Simulation summary

## tetragonal germanium dioxide
r²SCAN+D3(BJ) results
static dielectric constant: 12.6
lab value: static permittivity = 14.5 (single crystal, in the basal plane, infrared reflectance)